Q: What does MACE-MPA-0 (machine-learned potential) give for LiCoF<sub>4</sub> [P2<sub>1</sub>/c] (uniaxial [100] strain of -2%) (remark: not the ground state; without LO-TO splitting)?
A: The highest Γ-point phonon frequency is 524 1/cm.

Task: estimate the SevenNet-l3i5 (machine-learned potential) result for WMoCoB<sub>2</sub> [Cmmm] (remark: without LO-TO splitting).
Answer: highest Γ-point phonon frequency 709 1/cm

Q: What does PET-OMat-S (machine-learned potential) give for BaMg<sub>4</sub> [I4/mmm] (remark: without LO-TO splitting)?
A: The highest Γ-point phonon frequency is 209 1/cm.

Q: What does MACE-MPA-0 (machine-learned potential) give for In<sub>6</sub>N<sub>3</sub>P<sub>2</sub>As [P3m1] (remark: without LO-TO splitting)?
A: The highest Γ-point phonon frequency is 505 1/cm.

Q: What does PBE+D3(BJ) give for tetragonal barium tetrafluorostannate (uniaxial strain ε = +2% along [110]) (remark: without LO-TO splitting)?
A: The highest Γ-point phonon frequency is 442 1/cm.
As measured, BaSnF4 (P4/nmm) has a highest zone-centre phonon of 467 cm⁻¹ (powder, Raman at ambient pressure).

Task: estimate the AM05 result for Li<sub>2</sub>TaSbO<sub>6</sub> [R-3] (remark: without LO-TO splitting).
Answer: highest Γ-point phonon frequency 822 1/cm

Task: estimate the DFT (PBE) result for TaSbO<sub>5</sub> [Pm] (uniaxial [010] strain of +2.4%) (remark: without LO-TO splitting).
Answer: highest Γ-point phonon frequency 857 1/cm

Task: estimate the PET-MAD-S 1.6 (machine-learned potential) result for MoC [F-43m] (remark: without LO-TO splitting).
Answer: highest Γ-point phonon frequency 522 1/cm

Task: estimate the CHGNet 0.3.0 (machine-learned potential) result for Mg<sub>2</sub>ZrTiO<sub>6</sub> [P4/mmm] (pressure: 5 GPa) (remark: without LO-TO splitting).
Answer: highest Γ-point phonon frequency 947 1/cm

Q: What does PET-OMat-S (machine-learned potential) give for ScGaN2 [R-3m] (on the lattice of ScAlN2) (remark: without LO-TO splitting)?
A: The highest Γ-point phonon frequency is 667 1/cm.

Q: What does DFT (PBEsol) give for GeSi<sub>5</sub> [I-4m2] (remark: without LO-TO splitting)?
A: The highest Γ-point phonon frequency is 495 1/cm.

Task: estimate the PET-MAD-S 1.6 (machine-learned potential) result for α-GeTe (uniaxial [11-20] strain of +0.5%) (remark: without LO-TO splitting).
Answer: highest Γ-point phonon frequency 148 1/cm
Measurements on unstrained GeTe (rhombohedral, R3m) find a highest zone-centre phonon of 123 cm⁻¹ (A1 mode, Raman).